1. TaNb₂ (Fmmm, No. 69), under biaxial strain of -0.8% in the (001) plane: PBE lattice parameter a 3.284 Å, lattice constant b 4.660 Å, lattice parameter c 14.20 Å, density ρ 11.21 g/cc, average nearest-neighbor distance 2.851 Å, shortest center-to-vertex distance in the Nb coordination polyhedron 2.851 Å
2. Rb₂PbO₃ (Cmcm, No. 63), under uniaxial strain of +1.6% in the [100] direction, other dimensions fixed: HSE06@PBE calculated band gap Eg 2.7 eV
3. TaTiSi₂ (Cmmm, No. 65), under biaxial strain of +1.6% in the (010) plane: r2SCAN cell volume per atom 15 A^3/atom
4. SnSe₂, 2D sheet: PBEsol electron affinity (EA) 5.3 eV
5. CrTiN₂ (P4/mmm, No. 123), uniaxial strain ε = -3% along [001]: PBE magnetic moment per atom 0.6 μB per atom
6. InSb (P4/mmm), on the lattice of BiSb: PBE (remark: doubtful) mean Fermi velocity ⟨vF⟩ 9.611 10⁵ m/s
7. Na₄VCr₃O₈ (C2/m, No. 12): PBE+U largest on-site spin moment 2.940 Bohr magnetons
8. cubic HfO2 (Fm-3m): GW (G₀W₀@PBE) calculated band gap Eg 5.1 eV [experiment: HfO2 (phase not stated): band gap = 5.68 eV]
9. Pt (Fm-3m), +1.2% biaxial strain in the (111) plane: MEAM (force field) cell volume per atom 15 A^3/atom [experiment: unstrained Pt (Fm-3m): volume = 15.08 Å³/atom (diffraction)]
10. BiCoO₂S (Pmm2, No. 25), under 3 GPa pressure: optB88-vdW cell volume per atom 14 A^3/atom
11. NbMoCo₆ (P-6m2, No. 187), uniaxial strain ε = -0.75% along [0001]: PET-OMat-S (machine-learned potential) strain energy 0.742 meV/atom, stress along the uniaxial loading direction (positive for tension) -2.746 GPa
12. KSbO₃ (Pnma, No. 62), under biaxial strain of +2.4% in the (100) plane: PBEsol strain energy 13.21 meV/atom, average in-plane stress (tensile positive) 6.889 GPa
13. TaSbO5 (P2/m), +2.4% biaxial strain in the (001) plane: PBEsol cell volume per atom 13 A^3/atom
14. Pd₂Co₂SeSTe₂ (P3m1, No. 156): PET-OMat-S (machine-learned potential) (remark: without LO-TO splitting) highest phonon wavenumber at q = 0 (without LO–TO splitting) 208 cm-1
15. GaB₂N₃ (P3m1, No. 156): MACE-MPA-0 (machine-learned potential) cell volume per atom 8 A^3/atom
16. Ta3ReS8 (P-6m2), at 1.5 GPa: PBE magnetic moment per atom 0.0 μB per atom
17. Sn₃Si₃C₄Ge₂ (P3m1, No. 156), under uniaxial strain of +1% in the [1-100] direction, other dimensions fixed: rev-vdW-DF2 density of states N(E) averaged over approximately EF ± 0.4 eV 0.148 states/eV per atom, strain energy 0.786 meV/atom, stress along the uniaxial loading direction (positive for tension) 1.729 GPa
18. CrFeCo₄Ge₂ (R-3m, No. 166): PBEsol magnetic moment per atom 1.2 μB per atom
19. wurtzite CuCl (P6₃mc, No. 186): PET-OMat-S (machine-learned potential) (remark: without LO-TO splitting) highest phonon wavenumber at q = 0 (without LO–TO splitting) 254 cm-1 [experiment: CuCl (F-43m): highest zone-centre phonon = 166 cm⁻¹ (4.2 K, inelastic neutron scattering)]
20. Ni, under biaxial strain of -1.5% in the (111) plane: PBEsol magnetic moment per atom 0.6 μB per atom [experiment: unstrained Ni (fcc, Fm-3m): saturation moment per atom = 0.6 μB]
21. InAlO3 (R3c), +4.5% biaxial strain in the (11-20) plane: PBEsol calculated band gap Eg 2.1 eV
22. GaAs (P63/mmc): PBEsol density of states at the Fermi level 0.404 states/eV per atom, mean Fermi velocity ⟨vF⟩ 8.676 10⁵ m/s, E − EZB 286.5 meV/atom
23. h-MgO (P63/mmc), -2.4% biaxial strain in the (11-20) plane, other dimensions held: GW (G₀W₀@PBE) calculated band gap Eg 5.8 eV [experiment: unstrained MgO (rocksalt, Fm-3m): band gap = 7.5 eV (approximate value)]
24. SnZn₂O₃ (I-4m2, No. 119): MACE-MPA-0 (machine-learned potential) cell volume per atom 14 A^3/atom
25. Fe₇Co (Im-3m, No. 229): WC density of states N(E) averaged over approximately EF ± 0.2 eV 0.891 states/eV per atom, spin polarization near the Fermi level 31.75 %, largest on-site spin moment 2.267 Bohr magnetons
26. valentinite (Sb₂O₃), (001) in-plane biaxial strain of +4.5%, no out-of-plane cell relaxation: PBEsol mh* (harmonic average over directions) 1.127 mₑ, average in-plane stress (tensile positive) 2.652 GPa
27. CdCr₂Te₄ (Fd-3m, No. 227): SevenNet-l3i5 (machine-learned potential) (remark: without LO-TO splitting) highest phonon wavenumber at q = 0 (without LO–TO splitting) 230 cm-1
28. L12 AuAg₃ (Pm-3m, No. 221): revPBE density of states N(E) averaged over approximately EF ± 0.2 eV 0.274 states/eV per atom, G_Hill 31.09 GPa, Hill Young's modulus EH 84.79 GPa, c11 125.2 GPa, c12 92.89 GPa, c44 48.05 GPa
29. Sb₂S₂Te (I4₁md, No. 109): r2SCAN (remark: doubtful: it includes the strain energy of another functional's geometry) heat of formation -0.1 eV per atom
30. ScInSe₃ (I-4m2, No. 119), under biaxial strain of +3% in the (001) plane: PBEsol out-of-plane strain ε⊥ for the (001) orientation -1.457 %
31. SnGeSi₂O₈ (P1, No. 1), uniaxial strain ε = +0.75% along [001]: HSE06@PBE calculated band gap Eg 5.3 eV
32. Al12Sb3PAs8 (Cm), +1.5% biaxial strain in the (001) plane: PET-OMAD-S (machine-learned potential) strain energy 3.726 meV/atom, average in-plane stress (tensile positive) 1.625 GPa